| Crystal | Space group | experiment | Functional | Remark | Result |
|---|---|---|---|---|---|
| Co2Ni3RuP3 | Amm2 | - | r²SCAN | the magnetic order is undecided | maximum atomic magnetic moment μ_max 0.18 μB; μ_0M_s 0.00 T; magnitude of the spin polarisation of the Fermi-level density of states 0.0 %; FM stabilisation energy against the most favourable competing order -0.8 meV per magnetic atom |
| Mn3SnC (manganese tin carbide) | #221 | ordered moment = 2.5 μB (cubic antiperovskite, for Mn, 6 K, neutron powder diffraction), saturation moment per atom = 0.42 μB (perovskite, ferromagnetic, per Mn atom) | r²SCAN | - | maximum atomic magnetic moment μ_max 3.04 μB; μ_0M_s 0.00 T; magnitude of the spin polarisation of the Fermi-level density of states 0.0 %; FM stabilisation energy against the most favourable competing order -86 meV per magnetic atom |
| PaAu2In intermetallic | #225 | - | r²SCAN | - | maximum atomic magnetic moment μ_max 0.67 μB; μ_0M_s 0.00 T; magnitude of the spin polarisation of the Fermi-level density of states 0.0 %; FM stabilisation energy against the most favourable competing order -15 meV per magnetic atom |
| CrBrCl2 | C2/m | - | r²SCAN+rVV10 | the magnetic order is undecided | maximum atomic magnetic moment μ_max 2.72 μB; μ_0M_s 0.37 T; FM stabilisation energy against the most favourable competing order 0.0 meV per magnetic atom |